[HSE06] AlTe3Y (Cmc21): calculated least direct gap = 1.60 eV, calculated band gap with spin-orbit coupling = 1.36 eV
[HSE06] AsFSrZn (R-3m): calculated least direct gap = 1.66 eV, calculated band gap with spin-orbit coupling = 1.56 eV
[HSE06] Mg2CdS3 (C2/m): calculated least direct gap = 2.66 eV
[HSE06] KGdH4 (Pnma): calculated least direct gap = 4.16 eV
[HSE06] CsKO6Rb2Te2 (P-3): calculated least direct gap = 5.15 eV
[HSE06] CsRbSc2O4 (Pc): calculated least direct gap = 5.13 eV
[HSE06] NaPrTe2 (I41/amd) (remark: 4f levels left out): calculated least direct gap = 1.59 eV, calculated band gap with spin-orbit coupling = 1.31 eV
[HSE06] Na3AgO (Pm-3m): calculated least direct gap = 1.17 eV, calculated band gap with spin-orbit coupling = 0.49 eV, density = 3.22 g/cm³, energy above competing phases = 117 meV/atom
[HSE06] MgZn3O4 (P63mc): calculated least direct gap = 3.20 eV; vs observed: MgZn3O4 (alloy, P63mc): band gap = 3.83 eV (film, optical absorption)
[r2SCANh] SrTiO3 (C2/m): calculated least direct gap = 3.52 eV, density = 4.33 g/cm³, energy above competing phases = 125 meV/atom; vs observed: SrTiO3 (Pm-3m): density = 5.123 g/cm³ (298 K); SrTiO3 (cubic perovskite, Pm-3m): smallest direct gap = 3.75 eV (Γ-Γ)
[HSE06] Al3ClS4 (C2): calculated least direct gap = 4.16 eV
[HSE06] Cs3F6Gd (Ia-3): calculated least direct gap = 6.92 eV
[HSE06] divanadium pentoxide (V2O5) (C2/m): calculated least direct gap = 4.00 eV; vs observed: V2O5 (Pmmn): smallest direct gap = 2.3 eV (powder, diffuse reflectance)
[HSE06] Ac3O7V (P63): calculated least direct gap = 4.33 eV, calculated band gap with spin-orbit coupling = 4.15 eV
[r2SCAN+rVV10] orthorhombic silver indium disulfide: calculated least direct gap = 0.93 eV; vs observed: band gap = 1.98 eV (300 K, polarized electroreflectance)
[r²SCAN] Mn2GaCrS4 (P21/m): calculated least direct gap = 0.83 eV